DFT results

[PBE] orthorhombic SnCa2O4 [Pbam, orthorhombic], -1% [001] uniaxial strain: computed smallest direct gap = 2.830 eV; vs experiment: unstrained SnCa2O4 (Pbam): band gap 5.05 eV
[r2SCAN] tetragonal Ni2Na2CsF7 [I4/mmm, tetragonal]: largest spin moment on one atom = 1.730 μB
[PET-OMat-S (machine-learned potential)] orthorhombic FeB [Pnma, orthorhombic], under biaxial strain of -1% in the (010) plane: volume = 7.9 Å³ per atom; vs experiment: unstrained FeB (Pnma): volume 8.23 Å³/atom (300 K, diffraction)
[PBE] LiCuCl2 [R-3m]: mean electronic relative permittivity = 4.072, long-wavelength refractive index (mean over directions) = 2.018
[PBE] BaCaTi2O6 [P4mm], +1% uniaxial strain along [110]: energy relative to the unstrained cell = 0.697 meV/atom, uniaxial stress, positive in tension = 1.269 GPa
[r2SCAN] Ba4PbTi5O15 [P4/mmm] (remark: doubtful): hole mass (harmonic mean over directions) = 1.479 m_e
[PBE] spinel Al2CdS4: density = 3.511 g/cm³, mean distance to the nearest neighbour = 2.458 Å, lattice constant a = 10.37 Å, mean distance from the S site to its 4 nearest neighbours = 2.464 Å; vs experiment: density 3.65 g/cm³ (spinel, phase made at high pressure), a = 10.24 Å (spinel, metastable high-pressure phase)
[PBE] zinc-blende SiSn: density = 4.382 g/cm³, mean distance to the nearest neighbour = 2.624 Å, lattice constant a = 6.060 Å, shortest distance from Sn to another atom = 2.624 Å
[PBE] trigonal V2SSe3 [P3m1, trigonal], under biaxial strain of -1% in the (0001) plane: density of states within about 0.2 eV of the Fermi level = 0.441 states/eV per atom, spin polarisation near the Fermi level = -17.65 %, largest spin moment on one atom = 0.745 μB
[PET-OMAD-S (machine-learned potential)] GaP: Vickers hardness (empirical estimate) = 6.812 GPa, longitudinal speed of sound in a polycrystal = 5.773 km/s, transverse speed of sound in a polycrystal = 3.294 km/s, elastic Debye temperature = 400.8 K; vs experiment: Knoop hardness 9 GPa, longitudinal speed of sound 6.3 km/s, transverse speed of sound 3.75 km/s, Debye temperature 450 K (zincblende)
[RPBE] antifluorite Li2Te [Fm-3m]: hole mass (harmonic mean over directions) = 0.495 m_e
[PBE] monoclinic HfO2 [P21/c]: shortest distance from Hf to its first shell of neighbours = 2.052 Å, longest distance from Hf to its first shell of neighbours = 2.271 Å
[LDA] TaAlF5 [Immm]: volume = 12.5 Å³ per atom
[PBE] HfTiO4 [P-421m], -2.4% biaxial strain in the (110) plane (remark: doubtful): energy relative to the unstrained cell = 25.40 meV/atom
[GFN1-xTB (tight binding)] B1 VC (remark: without LO-TO splitting): highest zone-center phonon = 434 cm⁻¹
[LDA] rhombohedral InYN2 [R-3m, rhombohedral]: lowest optical phonon at the zone centre (negative if imaginary) = 110.0 cm⁻¹
[PBEsol] orthorhombic Ga4CaBaO8 [Imm2, orthorhombic], under biaxial strain of +1% in the (001) plane: energy relative to the unstrained cell = 1.151 meV/atom, mean in-plane stress, positive in tension = 1.551 GPa
[HSE06@PBE] CdInAlO4 [Imma], +3.38% shear strain between [001] and [100]: computed band gap = 2.85 eV
[WC] tetragonal AgO [P42/mmc, tetragonal]: computed band gap = 0.00 eV; vs experiment: AgO (monoclinic, P21/c): band gap 0.7 eV
[PBEsol] monoclinic Ta2W2GeSi7 [Pm, monoclinic]: density of states within about 0.4 eV of the Fermi level = 0.245 states/eV per atom
[mBJ] 18R-ZnS: hole mass (harmonic mean over directions) = 0.583 m_e; vs experiment: ZnS (wurtzite, P63mc): hole mass 0.6 m_e
[r2SCAN] InBi2SbTe6, 2D sheet (remark: doubtful): electron affinity = 4.91 eV
[PBE+D3] AlBN2 [P-6m2], at 1 GPa (remark: doubtful): hole mass (harmonic mean over directions) = 1.888 m_e
[PBEsol] wurtzite BN: bulk modulus = 388 GPa; vs experiment: bulk modulus 390 GPa (wurtzite, angle-dispersive XRD)